MACE-MPA-0 (machine-learned potential) gives barium lead titanium oxide (Ba2PbTiO6) [Fm-3m] (remark: without LO-TO splitting) an ω_max(Γ) of 691 1/cm.
DFT-PBEsol predicts that sodium lanthanum zirconium oxide (Na2La2Zr3O10) [I4/mmm] (remark: without LO-TO splitting) has an ω_max(Γ) of 772 1/cm.
When Cu2ZnSnS4 (I-4) is measured, the highest zone-centre phonon is 352 cm⁻¹ (single crystal, polarised Raman scattering). PET-OMat-S (machine-learned potential) gives kesterite Cu2ZnSnS4 (remark: without LO-TO splitting) an ω_max(Γ) of 322 1/cm.
DFT-PBE gives PbZnSeTe [R3m] (remark: without LO-TO splitting) an ω_max(Γ) of 185 1/cm.